Calculated properties

compound	space group	case	method	result	observed
η-AuSn$_{4}$	Ccce	-	DFT (LDA)	electronic DOS in a window of about ±0.2 eV centered on the Fermi energy 0.425 states/eV per atom	-
ordered In$_{1.5}$Ga$_{0.5}$S$_{3}$	R3	neutral indium self-interstitial (In$_{\mathrm{i}}$), 30-atom host supercell, chemical potentials taken from the elemental phases	DFT-PBEsol	formation enthalpy 1.3 eV	-
GaAl$_{2}$BP$_{4}$	Pm	-	HSE06@PBE	calculated VBM–CBM gap 1.6 eV	-
α-caesium chloride	-	-	MACE-MPA-0+D3(BJ) (machine-learned potential)	volume 35 Å³/atom	volume 35.04 Å³/atom (diffraction)